Task: estimate the r2SCAN+rVV10 result for monoclinic trisodium niobate (Na3NbO4) [P2/c].
Answer: volume 12 Å³ per atom
Experiment gives Na3NbO4 (C2/m) a volume of 12.16 Å³/atom (20 K, diffraction).

Q: What does r2SCAN give for monoclinic O14Si4SrTa2 [Pc]?
A: The volume is 14 Å³ per atom.